First-principles data

## 1T-SiTe2 (P-3m1), +2% uniaxial strain along [11-20], other dimensions held
rVV10 results
softest optical mode frequency at q = 0 (negative if unstable): 74.51 1/cm

## Zr-Pt-Ag-Au compound Zr8Pt2AgAu (I4/mmm), (100) biaxial strain, ε = -0.8%
EAM (force field) results
softest optical mode frequency at q = 0 (negative if unstable): 49.92 1/cm

## Tl2CaF4 (thallium calcium fluoride) (I4/mmm)
PET-MAD-S 1.6 (machine-learned potential) results
softest optical mode frequency at q = 0 (negative if unstable): -37.07 1/cm

## Ti-Os-In compound TiOsIn2 (F-43m)
BEEF-vdW results
softest optical mode frequency at q = 0 (negative if unstable): 76.80 1/cm

## Sn3NO4F3 (R3), at 5 GPa
PBEsol results
softest optical mode frequency at q = 0 (negative if unstable): 32.96 1/cm

## CsPSSe2 (Immm)
r²SCAN results
softest optical mode frequency at q = 0 (negative if unstable): 28.19 1/cm

## Zr-Nb-Bi compound ZrNbBi (I4/mmm)
HSE06 results
softest optical mode frequency at q = 0 (negative if unstable): 71.46 1/cm

## Al4As2NP (P3m1)
HSE06 results
softest optical mode frequency at q = 0 (negative if unstable): 58.21 1/cm

## Hf3NbN4 (Pmmm)
MACE-MPA-0 (machine-learned potential) results
softest optical mode frequency at q = 0 (negative if unstable): 54.79 1/cm

## Mn2CSb (P63/mmc), on the lattice of Nb2CSb
r²SCAN results
softest optical mode frequency at q = 0 (negative if unstable): 23.88 1/cm

## Cd6S5Se (C222)
PET-OMat-S+D3(BJ) (machine-learned potential) results
softest optical mode frequency at q = 0 (negative if unstable): 43.95 1/cm
average lattice thermal conductivity at 300 K: 7.301 W/m·K
mean phonon thermal conductivity κph at 300 K, excluding phonon-isotope scattering: 7.486 W/m·K

## As2Ga3InSb2 (Pmm2)
LDA+SOC results
softest optical mode frequency at q = 0 (negative if unstable): 41.60 1/cm

## Ta-Rh-Co compound TaRhCo4 (F-43m)
HSE06 results
remark: doubtful: the run may have ended in a false, metastable or unconverged electronic or spin state
softest optical mode frequency at q = 0 (negative if unstable): -276.4 1/cm

## Na2SeO4 (I-42m)
r²SCAN results
softest optical mode frequency at q = 0 (negative if unstable): 95.99 1/cm
mean electronic dielectric constant ε∞: 2.074
directionally averaged long-wavelength refractive index: 1.440
optical birefringence (extraordinary minus ordinary): 0.004
expt.: Na2SeO4 (Fddd): refractive index 1.506 (powder, at 589 nm, least principal value, grain immersion)

## CoNiCuAl2 (P3m1), +3% shear strain between [0001] and [1-100]
PBEsol results
softest optical mode frequency at q = 0 (negative if unstable): 138.3 1/cm

## HfNbV4 (F-43m)
r²SCAN results
softest optical mode frequency at q = 0 (negative if unstable): 110.0 1/cm